Computed values

NiSiAs [F-43m] | LDA | cell volume per atom: 14.6 Å³/atom
TiMo₂C₃ [P-6m2], (0001) in-plane biaxial strain of +1.5% | SevenNet-l3i5 (machine-learned potential) | cell volume per atom: 10.7 Å³/atom
BiYAl2O6 [I-42m], at 4 GPa | PBEsol | cell volume per atom: 10.1 Å³/atom
altaite (PbTe) | revPBE | cell volume per atom: 36.2 Å³/atom [expt.: volume = 33.60 Å³/atom (diffraction)]